r²SCAN+rVV10 predicts that TiZrSr₂O₆ (#25) has a volume of 13.2 Å3/atom.
PET-OMAD-S (machine-learned potential) predicts that SiC (#119) (biaxially strained by +2% in the (001) plane) has a volume of 10.9 Å3/atom. Measurements on unstrained SiC (R3m) find a volume of 10.36 Å³/atom (diffraction).